Calculated properties

MoZrS₄ (#10), pressure: 2 GPa | optB88-vdW | cell volume per atom: 19.1 Å³ per atom
TiNbCo4 (F-43m) | DFT-LDA | cell volume per atom: 11.7 Å³ per atom
In₇PAs₃Sb₃ (#44), -3% (001) biaxial strain | PET-OMAD-S (machine-learned potential) | cell volume per atom: 29.6 Å³ per atom
RuBiO₃ (#99) | rev-vdW-DF2 | cell volume per atom: 12.8 Å³ per atom
CoCdK₂P₂ (#64) | DFT (PBE) | cell volume per atom: 23.9 Å³ per atom
TiZrO₄ (#47), +1% [001] uniaxial strain | DFT (PBE) | cell volume per atom: 12.0 Å³ per atom
Ti3ZrNb2N6 (P3m1), at 12 GPa | DFT (r2SCAN) | cell volume per atom: 10.0 Å³ per atom
NbCuCs₂Se₄ (#70), +1.5% [001] uniaxial strain | DFT (PBEsol) | cell volume per atom: 32.9 Å³ per atom [expt.: unstrained NbCuCs2Se4 (Fddd): volume 33.39 Å³/atom (293 K, diffraction)]
CuAl₂Co₅ (#156) | DFT (PBEsol) | cell volume per atom: 11.4 Å³ per atom
InY₃N₄ (#166), -0.8% [0001] uniaxial strain | DFT (r2SCAN) | cell volume per atom: 14.1 Å³ per atom
Ag₂Na₃F₅ (#71), +2% [001] uniaxial strain | DFT (PBE) | cell volume per atom: 14.4 Å³ per atom
VTi₂WO₈ (#12) | DFT (PBE) | cell volume per atom: 10.9 Å³ per atom